Simulation summary

Calculations on CdPb4SeTe4 (space group Imm2) with SG4 yield a directionally averaged hole effective mass (harmonic mean) of 0.152 mₑ, an arithmetic mean of the Voigt and Reuss shear moduli of 23.16 GPa, a Hill Young's modulus E_H of 58.42 GPa, a Voigt-Reuss-Hill Poisson ratio ν_VRH of 0.261 and a speed of sound (longitudinal, polycrystalline) of 2.984 km/s. Calculations on PbSiAs2 (space group P3m1) with GGA-PBEsol yield a unit-cell parameter a of 4.367 Å, a c lattice constant of 6.489 Å, a ρ_calc of 5.968 g cm⁻³ and a mean distance to the closest neighbouring atom of 2.524 Å. With GGA-PBEsol, we obtain for iron arsenide (Fe3As) (space group P6_3/mmc) (magnetic moments in a 120° arrangement) a mean distance to the closest neighbouring atom of 2.490 Å. With GGA-PBEsol, we obtain for MgZr3N4 (space group Pm-3m) an electronic density of states near the Fermi level (within about 0.2 eV) of 0.173 states/eV per atom, an arithmetic mean of the Voigt and Reuss shear moduli of 173.5 GPa, a Hill Young's modulus E_H of 421.7 GPa, an elastic modulus C11 of 511.9 GPa, an elastic modulus C12 of 114.5 GPa and an elastic modulus C44 of 158.4 GPa. Calculations on NaSnF2Br (space group P2_1/m) with HSE06 hybrid DFT yield a ρ_calc of 4.048 g cm⁻³, a mean distance to the closest neighbouring atom of 2.374 Å, a unit-cell parameter a of 6.686 Å, a length of lattice vector b of 4.031 Å, a c lattice constant of 8.076 Å and a cell angle beta (conventional cell) of 101.9 degrees. With GGA-PBEsol, we obtain for Cu3VSSe3 (space group R3m) (remark: without LO-TO splitting) a maximum zone-center phonon frequency (no LO-TO splitting) of 427 1/cm. Calculations on SbNO2F6 (space group Cmmm) (pressurized to 2 GPa) with HSE06+D3 (remark: doubtful: two programs disagree under rev-vdW-DF2) yield a length of lattice vector b of 6.762 Å and a ΔV/V_0 of -10.42 %. In the lab, SbNO2F6 (Cmmm) shows a = 6.812, b = 7.352, c = 5.566 Å (150 K, X-ray diffraction, on the paper's own axes). With PET-OMAD-S+D3(BJ) (machine-learned potential), we obtain for AsSeBr (space group P6_3mc) a formation enthalpy of -0.40 eV atom⁻¹. Calculations on C20H12N4S4 (space group C2/c) (pressurized to 3 GPa) with HSE06+D3(BJ) yield a computed energy gap of 1.80 eV. Calculations on the Ti-Hf-Ni-Pt compound TiHf5NiPt (space group Pmm2) with BEEF-vdW yield an electronic density of states near the Fermi level (within about 0.2 eV) of 1.202 states/eV per atom. Calculations on sodium indium hydride (Na2InH5) (space group P4/mmm) with N12 (remark: without LO-TO splitting) yield a maximum zone-center phonon frequency (no LO-TO splitting) of 1770 1/cm. With optB88-vdW, we obtain for GaInPAs (space group Pmm2) a V/N of 25.5 A^3/atom. Calculations on C18H10Se2 (space group P21/c) with r²SCAN+D4 yield a static relative permittivity of 4.0. Calculations on C5H5N3O (space group P-1) (pressurized to 6 GPa) with HSE06+D3(BJ) yield a lowest optical-branch frequency at the BZ center (negative for an imaginary mode) of 69.77 1/cm. With r2SCAN meta-GGA, we obtain for scandium indium tin selenide (Sc3In3SnSe8) (space group R-3m) (pressurized to 1 GPa) a V/N of 26.2 A^3/atom. With MS-B86bl, we obtain for the Ni-Co compound Ni3Co (space group P6_3/mmc) (+2.4% equibiaxial strain in (0001), other strain components zero) (remark: doubtful: the cells may be in different spin or electronic states, so their differences needn't come from the stated change) an electronic density of states near the Fermi level (within about 0.2 eV) of 0.926 states/eV per atom, a spin polarization near the Fermi level of -67.59 % and a maximum site-projected spin moment of 1.971 Bohr magnetons. As measured, unstrained Ni3Co (Fm-3m) has an ordered moment of 1.9 μB (for Co, neutron diffraction). With r2SCAN meta-GGA, we obtain for Ag4Zn2Sn2SOTe6 (space group Cm) a V/N of 28.1 A^3/atom. Calculations on magnesium scandium aluminum telluride (MgScAlTe4) (space group I-4) (+0.5% axial strain in the [110] direction) with GGA-PBEsol yield a V/N of 33.4 A^3/atom. Calculations on yttrium vanadium iridium antimonide (YVIr2Sb2) (space group Pmn2_1) with GGA-PBEsol yield a formation enthalpy of -0.63 eV atom⁻¹. Calculations on Ag2HgBr2I2 (space group P1) with GFN1-xTB (tight binding) yield an isotropic aggregate V_S of 1.018 km/s and a Debye temperature (elastic) of 103.1 K. With GGA-PBEsol, we obtain for the Hf-Ta-Fe compound HfTa2Fe3 (space group P4/mmm) a V/N of 14.2 A^3/atom. Calculations on the V-Nb-Fe compound V3NbFe2 (space group P4/mmm) with r2SCAN meta-GGA (remark: doubtful) yield a V/N of 13.9 A^3/atom. With GGA-PBEsol, we obtain for indium sulfide (In2S3) (space group Cc) (-4.5% axial strain in the [010] direction) a conduction-band effective mass of 0.20 mₑ. Calculations on silver zinc tin sulfide (Ag2ZnSnS4) (space group Ama2) with HSE06 hybrid DFT (remark: doubtful: it includes the strain energy of another functional's geometry) yield a relative energy vs. I-42m ordering of 11.44 meV/atom.